Calculated properties

diamond-cubic Ge was studied in SevenNet-l3i5 (machine-learned potential) (remark: without LO-TO splitting), where its top zone-centre optical mode equals 224 cm^-1. Measurements on it find a highest zone-centre phonon of 301 cm⁻¹ (Raman spectroscopy).
Within DFT (PBE), LiBiO3 [R-3, No. 148] (with the lattice vectors of LiNbO3) (remark: without LO-TO splitting) is found to have a top zone-centre optical mode of 586 cm^-1.
B3 AlSb was studied in DFT (PBEsol) (remark: without LO-TO splitting), where its top zone-centre optical mode equals 310 cm^-1. In the lab, AlSb (F-43m) shows a highest zone-centre phonon of 319 cm⁻¹ (infrared reststrahlen reflectivity).
SnSi2Ge3 [Imm2, No. 44] was studied in DFT-LDA (remark: without LO-TO splitting), where its top zone-centre optical mode equals 403 cm^-1.